First-principles data

Task: estimate the r²SCAN+rVV10 result for Na3In3USe8 (space group R-3m).
Answer: average Bader volume of Na 9.7 Å^3, average Bader volume of In 16.7 Å^3, average Bader volume of U 20.4 Å^3 and average Bader volume of Se 35.3 Å^3

Q: What does r²SCAN+U give for Na4MnSbO6 (space group P1)?
A: The Js is 0.34 T.

Q: What does DFT (r2SCAN) give for KAmO3 (space group Pm-3m)?
A: The magnitude of the Am spin magnetic moment with spin-orbit coupling is 3.76 μ_B.

Task: estimate the DFT (r2SCAN) result for Sc2Ni3IrGe4 (space group P-4m2).
Answer: calculated Eg 0.00 eV

Q: What does DFT (r2SCAN) give for NaAlF4 (space group P21/c)?
A: The volume per atom is 11.4 A^3/atom.
Experiment gives NaAlF4 (Cmcm) a volume of 11.86 Å³/atom (293 K, diffraction).

Q: What does DFT (r2SCAN) give for Ho2Fe2Si2C (space group C2/m)?
A: The C11 is 222 GPa, the C12 is 46.4 GPa, the C13 is 37.9 GPa, the C22 is 244 GPa, the C23 is 90.6 GPa and the C33 is 199 GPa.

Q: What does r²SCAN+rVV10 give for Ba2SnSbSe5 (space group Cmc21)?
A: The density of states at the Fermi level is 0.17 per eV per atom.

Q: What does DFT (r2SCAN) give for Ca3TaAs3O (space group Pnma)?
A: The n-type DOS effective mass is 1.8 mₑ, the effective density of states for electrons at room temperature is 6.2e+19 per cm³, the energy distance from the lowest conduction band to the next is 0.00 eV, the effective mass of holes is 1.8 mₑ, the valence band DOS mass is 2.6 mₑ and the 300 K effective density of valence-band states NV is 1.1e+20 per cm³.

Q: What does r²SCAN+rVV10 give for C6H2Cl4 (space group P21/c)?
A: The effective mass of electrons at an angle of 27° to [10−1] is 2.3 mₑ, the me* along b is 3.3 mₑ and the effective mass of electrons at an angle of 21° to [101] is 4.3 mₑ.

Q: What does r²SCAN+rVV10 give for BaLaGaS4 (space group P21/m)?
A: The Ba 5p orbital occupancy per atom is 6.0, the mean energy of the filled barium 5p states measured from the valence band edge is -12.48 eV, the La 5d orbital occupancy per atom is 1.7, the La 4f orbital occupancy per atom is 0.2, the mean energy of the filled lanthanum 4f states measured from the valence band edge is -1.57 eV and the Ga 4s orbital occupancy per atom is 0.9.

Task: estimate the r²SCAN+U result for Ca2NiNb2O8 (space group C2/c).
Answer: 300 K effective density of valence-band states NV 2e+20 per cm³, energy offset ΔE to the next same-spin valence band 0.00 eV and splitting between the highest spin-up and highest spin-down valence states 0.27 eV

Q: What does r²SCAN+rVV10 give for Ag2BiGeSe4 (space group Pmn21)?
A: The resistivity–mean free path product along the worst axis is 372 ×10⁻¹⁶ Ω m².

Task: estimate the DFT (r2SCAN) result for Cs3AlO3 (space group P21/c).
Answer: C46 -2.5 GPa

Q: What does r²SCAN+rVV10 give for Na2BiSnCl8 (space group P2/m)?
A: The E_hull is 82 meV per atom, the atomisation energy per atom is 3.03 eV/atom, the mass per unit volume is 3.37 g cm⁻³ and the formation energy with SOC is -1.424 eV/atom.

Task: estimate the r²SCAN+rVV10 result for C2H18F6N8O2Si (space group P-1).
Answer: hole effective mass at 21° from the b axis 3.1 mₑ and effective hole mass along a direction 19° from the a axis 6.4 mₑ

Q: What does DFT (r2SCAN) give for Sr2Cu4AuAs3 (space group P-4m2)?
A: The resistivity–mean free path product along the worst axis is 84.0 ×10⁻¹⁶ Ω m².